First-principles data

crystal & space group & system & theory & remark & result & experiment \\
\hline
Co$_{7}$AuIn$_{4}$ & P2/m & - & MACE-MPA-0 (machine-learned potential) & without LO-TO splitting & maximum zone-center phonon frequency (no LO-TO splitting) 235 cm⁻¹ & - \\
gallium(III) antimonide & - & - & DFT (PBE) & - & arithmetic mean of the Voigt and Reuss shear moduli 29.07 GPa; modulus of elasticity (Hill average) 71.41 GPa; elastic modulus C$_{11}$ 71.32 GPa; elastic modulus C$_{12}$ 30.05 GPa; elastic modulus C$_{44}$ 36.58 GPa & shear modulus 34.2 GPa (isotropic average of measured elastic constants), Young's modulus 88 GPa (zincblende, isotropic polycrystal average), C11 88.3 GPa (zincblende, 300 K), C12 40.33 GPa (cubic, single crystal, 298 K), C44 44.8 GPa (302 K, ultrasonic pulse-echo) \\
copper(I) tetrathiophosphate & Pmn2$_{1}$ & +4.5% shear strain between [100] and [001] & PBE0 & - & computed band gap 2.89 eV & - \\
Ge8S3Se4Te & Pm & +4.5% shear strain between [001] and [010] & DFT-LDA & - & electron effective mass 0.23 m₀ & - \\
wurtzite magnesium monoxide & - & +2% biaxial strain in the (10-10) plane, other dimensions held & DFT (PBE) & - & computed band gap 3.24 eV & unstrained MgO (magnesia, Fm-3m): band gap 7.8 eV \\
SnSi$_{7}$C$_{4}$Ge$_{4}$ & P3m1 & -1.6% biaxial strain in the (0001) plane & DFT (PBEsol) & - & a-axis lattice constant 3.473 angstrom; lattice parameter c 23.96 angstrom; ρ 4.339 g/cm^3; mean distance to the closest neighbouring atom 2.062 angstrom; min. Ge–1NN distance 2.274 angstrom; longest Ge bond length in the first coordination shell 2.388 angstrom & - \\
GaB$_{3}$N$_{2}$P$_{2}$ & Pmm2 & at 8 GPa & optB86b-vdW & - & computed band gap 0.50 eV & - \\
bismuth iron oxide & R3m & - & MACE-MPA-0 (machine-learned potential) & not the ground state & atomic volume 13.7 Å3/atom & BiFeO3 (R3c): volume 12.40 Å³/atom (10 K, diffraction) \\
NaInTe$_{2}$ & I4/mcm & at 1 GPa & r2SCAN meta-GGA & - & atomic volume 30.5 Å3/atom & NaInTe2 (I4/mcm) at ambient pressure: volume 31.53 Å³/atom (diffraction) \\
Na$_{5}$LiSe$_{6}$ & Amm2 & - & DFT (PBEsol) & - & near-Fermi-level density of states (DOS, window half-width ≈ 0.4 eV) 0.326 states/eV per atom & - \\
GaAlNP & P3m1 & - & DFT (PBEsol) & - & atomic volume 15.4 Å3/atom & - \\
Hf$_{3}$Si$_{3}$N$_{8}$ & P$\bar{6}$ & on the lattice of Ge3Si3N8 & mBJ & - & harmonic average of the effective mass of holes over crystal directions 0.880 m₀ & - \\
Hf$_{2}$Mo$_{5}$N$_{7}$ & C2/m & - & DFT (PBE) & - & atomic volume 10.9 Å3/atom & - \\
Zn7S6Se & Imm2 & -1.5% biaxial strain in the (001) plane, other dimensions held & DFT-LDA & - & harmonic average of the effective mass of holes over crystal directions 0.410 m₀; strain energy E$_{s}$ 5.404 meV atom⁻¹; mean in-plane normal stress in the tension-positive convention -3.150 GPa & - \\
ScTaO4 & P21/c & - & SevenNet-0 (machine-learned potential) & - & E$_{form}$ -3.23 eV/atom & - \\
NaMnAs & P4/nmm & +1.2% biaxial strain in the (110) plane & MACE-MPA-0+D3(BJ) (machine-learned potential) & - & atomic volume 18.2 Å3/atom & unstrained NaMnAs (P4/nmm): volume 20.87 Å³/atom (diffraction) \\